With r²SCAN, we obtain for orthorhombic FeSn<sub>3</sub> [Cmce, No. 64] a calculated band gap of 0.00 eV.

Calculations on A15 V<sub>3</sub>Sb with Meep, on r2SCAN yield a wire grid polarizer contrast ratio at 248 nm of 25.0 dB and a pass-axis transmittance of the wire grid at 248 nm of 44 %.

Calculations on orthorhombic Y<sub>5</sub>HfIr<sub>6</sub> [Cmmm, No. 65] with r²SCAN yield a density of 12.61 g/cc, an E<sub>hull</sub> (compound itself excluded from the hull) of 14 meV atom⁻¹, a cohesive energy per atom of 6.69 eV atom⁻¹ and a density of states at the Fermi level of 0.34 per eV per atom.

With Boltzmann equation in r2SCAN, we obtain for chalcopyrite lithium selenoindate [I-42d, No. 122] a wave-like tunneling fraction of the lattice thermal conductivity at room temperature from the Boltzmann transport equation with r2SCAN of 1.19 %, a max-to-min anisotropy ratio of the phonon thermal conductivity at room temperature from r²SCAN BTE calculations of 1.35, a 300 K lattice thermal conductivity (LTC) in the lowest-κ direction from r2SCAN Boltzmann transport calculations of 6.31 W/mK, a mean fractional phonon linewidth at room temperature from r²SCAN Boltzmann transport calculations of 1.23 % and a κ<sub>l</sub>,avg at room temperature (r²SCAN) of 7.06 W/mK. As measured, LiInSe2 (Pna21) has a thermal conductivity of 4.9 W/(m K) (295 K).

Calculations on rhombohedral HfTaC<sub>2</sub> [R-3m, No. 166] with Ziman's formula (on r2SCAN's electron-phonon coupling, with PBEsol's spin-orbit correction) yield a temperature coefficient of the phonon-limited resistivity at room temperature (r2SCAN, with any spin-orbit correction) of 0.438 % per K.

Calculations on orthorhombic TaWB (151) [Cmcm, No. 63] with r²SCAN yield a surface energy σ of 3.68 J/m².

Calculations on YIn7 [Fm-3m] with r²SCAN yield a r2SCAN pairing gap variation over the Fermi surface, with spin-orbit correction if any of 23 %, a r2SCAN London penetration depth λ<sub>L</sub> in the clean limit, including any SOC correction of 42 nm, a r2SCAN superconducting coherence length in the clean limit, including any spin-orbit correction of 218 nm, a λ⟨ω²⟩ (r2SCAN, with any SOC correction) of 65 meV² and a logarithmic moment ω<sub>log</sub> of the Eliashberg spectral function at the r2SCAN level, after any spin-orbit correction of 6.3 meV.

With r²SCAN, we obtain for tetragonal Sr<sub>2</sub>SbCl [I4<sub>1</sub>/amd, No. 141] an ε<sub>elec</sub> from r2SCAN of 5.80.

With r²SCAN, we obtain for tetragonal Ti<sub>4</sub>NbIn<sub>3</sub> [I4/mmm, No. 139] a magnetic moment of 0.00 μB/atom.

Calculations on scandium orthoaluminate perovskite [Pnma, No. 62] with r2SCAN+rVV10 yield an atomic volume of 9.2 Å^3/atom. Measurements on ScAlO3 (Pnma) find a volume of 9.30 Å³/atom (283 K, diffraction).

Calculations on cubic Ca<sub>4</sub>S<sub>3</sub> [I-43d, No. 220] with r2SCAN+rVV10 yield a calculated band gap of 0.00 eV.

With r²SCAN, we obtain for monoclinic Cu<sub>2</sub>ZnSiTe<sub>3</sub>S [Cm, No. 8] a density of 5.46 g/cc, an E<sub>hull</sub> (compound itself excluded from the hull) of 48 meV atom⁻¹ and a cohesive energy per atom of 3.27 eV atom⁻¹.